First-principles data

| Formula | Symmetry | System | Method | Remark | Result | measured |
|---|---|---|---|---|---|---|
| ordered Mg₀.₇₅Zn₀.₂₅O | P4/mmm | - | LAK | - | energy per atom referenced to the Pmmm structure 1.77 meV/atom | - |
| Rb2Co3HfF12 | R-3m | - | PBE+U | - | largest local spin magnetic moment μ_spin 2.790 μ_B | - |
| InGaAl₂P₄ | Pm | +0.75% uniaxial strain along [010] | PET-MAD-S 1.6 (machine-learned potential) | - | cell volume per atom 21.8 Å³/atom | - |
| ZrNb₃C₂N₂ | P-3m1 | P-3m1 order with 12% unlike pairs | DFT (r2SCAN) | - | cell volume per atom 11.3 Å³/atom | - |
| Pt₃PdGe₂Si₂ | Pm | +1% biaxial strain in the (001) plane | DFT-PBEsol | - | a 5.756 Å; lattice constant b 3.631 Å; c 5.958 Å; density 11.91 g/cm3; average distance from each atom to its closest neighbor 2.457 Å; minimum first-shell distance around Ge 2.492 Å | - |
| AgCrS₂ (silver chromium disulfide) | C2/m | - | DFT-PBEsol | - | minimum first-shell distance around S 2.343 Å; maximum distance from S to its first-shell neighbors 2.349 Å | - |
| ordered Ta₁.₅Nb₁.₅Ge | R32 | -1.5% uniaxial strain along [0001] | DFT-PBEsol | - | cell volume per atom 16.6 Å³/atom | - |
| Ruddlesden-Popper Ba₂ZrO₄ | - | +3% uniaxial strain along [110] | PET-OMAD-S+D3(BJ) (machine-learned potential) | - | ΔE vs. the undeformed cell 7.107 meV/atom; σ_uniaxial (tensile > 0) 4.561 GPa | - |
| B2 nickel monoaluminide | - | +2% uniaxial strain along [111] | DFT (r2SCAN) | without LO-TO splitting | maximum zone-center phonon frequency (no LO-TO splitting) 315 cm-1 | - |
| GeSi5N8 | I-4 | +3% biaxial strain in the (100) plane | r2SCAN+D3(BJ)-ATM | - | average electron effective mass 0.65 m₀ | - |
| ordered AlAs₀.₅P₀.₅ | P-4m2 | +3% uniaxial strain along [001] | PET-OMAD-S (machine-learned potential) | - | ΔE vs. the undeformed cell 4.478 meV/atom; σ_uniaxial (tensile > 0) 2.282 GPa | - |
| CrN (chromium mononitride) | I4/mmm | - | DFT-PBEsol | doubtful | density of states within about 0.4 eV of the Fermi energy 0.637 states/eV per atom | - |
| PbCdSSe | Amm2 | - | DFT (LDA) | - | cell volume per atom 23.5 Å³/atom | - |
| ordered Ta₀.₂₅Nb₀.₇₅P | Pmm2 | - | DFT-PBE | - | bulk modulus 192 GPa | - |
| LiMgAuSn | F-43m | - | DFT-PBEsol | - | a 6.599 Å; density 8.018 g/cm3; average distance from each atom to its closest neighbor 2.857 Å | a = 6.465 Å (diffraction) |
| TaMoS2Se2 | P3m1 | at 6 GPa | r2SCAN+rVV10 | - | density of states at the Fermi level 0.493 states/eV per atom | - |
| LiCH₃O₃ | Pna2₁ | - | PBEsol+D3 | - | average electron effective mass 3.07 m₀ | - |
| ordered Zr₀.₂₅Hf₀.₇₅Si | Pmm2 | at 12 GPa | DFT-PBE | - | density of states within about 0.2 eV of the Fermi energy 0.398 states/eV per atom | - |
| h-scandium mononitride | P6₃/mmc | - | DFT (LDA) | - | theoretical minimum direct band gap 0.999 eV | ScN (rock-salt, Fm-3m): smallest direct gap 2.1 eV |
| TaMo₃As₄ | P-6m2 | -1% uniaxial strain along [0001] | PET-MAD-S 1.6 (machine-learned potential) | - | cell volume per atom 16.4 Å³/atom | - |
| Cs2PtI6 | Fm-3m | +2.4% biaxial strain in the (111) plane | DFT-PBEsol | - | cell volume per atom 41.3 Å³/atom | unstrained Cs2PtI6 (Fm-3m): volume 38.59 Å³/atom (diffraction) |
| LaScAl2O6 | Imm2 | +4.5% biaxial strain in the (010) plane, other dimensions held | DFT-PBEsol | - | ΔE vs. the undeformed cell 54.14 meV/atom; average in-plane normal stress (+ tensile, − compressive) 17.21 GPa | - |
| ordered MoS₀.₅Se₁.₅ | - | two-dimensional structure, -0.8% biaxial strain in its plane | DFT (r2SCAN) | - | average distance from each atom to its closest neighbor 2.463 Å; thickness t measured between outermost atomic centres 3.382 Å; minimum first-shell distance around Se 2.520 Å; maximum distance from Se to its first-shell neighbors 2.535 Å | - |
| Co₃PdGeSi₃ | Pm | - | MACE-MPA-0 (machine-learned potential) | - | modulus of rigidity (Hill average) 73.28 GPa; Young's modulus (Voigt–Reuss–Hill average) 191.4 GPa; ν_VRH 0.306; polycrystalline P-wave velocity 6.057 km/s; polycrystalline transverse sound velocity 3.203 km/s; θD from elastic constants 455.8 K | - |